cubic LaP2 [Fm-3m, no. 225]; AM05; atomic volume: 25.2 Å³ per atom; vs measured: LaP2 (Cc): volume = 22.77 Å³/atom (diffraction)
trigonal Ru5Ni2Ge4 [P3m1, no. 156]; r²SCAN; atomic volume: 13.9 Å³ per atom
L10 VRh; r²SCAN; atomic volume: 13.4 Å³ per atom; vs measured: volume = 13.58 Å³/atom (diffraction)
orthorhombic Sr3CaAu6Ag2 [F222, no. 22]; CHGNet 0.3.0 (machine-learned potential); atomic volume: 25.5 Å³ per atom
hexagonal ScPd6Sn2 [P-62m, no. 189]; HSE06; atomic volume: 16.8 Å³ per atom
YBO2Se [Cmc21], -1.2% uniaxial strain along [010]; MACE-MPA-0+D3(BJ) (machine-learned potential); atomic volume: 18.9 Å³ per atom
monoclinic WMo6 [C2/m, no. 12], +0.8% isotropic strain within the (001) plane; r²SCAN; atomic volume: 15.9 Å³ per atom
tetragonal Sc2Ag2Cu2CdIn [P-4m2, no. 115]; r2SCAN+SOC; atomic volume: 17.6 Å³ per atom
rhombohedral PtPdSi4 [R-3m, no. 166]; r²SCAN; atomic volume: 16.0 Å³ per atom
hexagonal Zn2WMoN4 [P-6m2, no. 187]; r²SCAN; atomic volume: 9.9 Å³ per atom
hexagonal Y3PdNiCuSi3 [P-6, no. 174], +1.2% isotropic strain within the (0001) plane; HISS; atomic volume: 17.8 Å³ per atom
trigonal RuAgF6 [P-31c, no. 163], pressurized to 20 GPa; HSE06; atomic volume: 11.1 Å³ per atom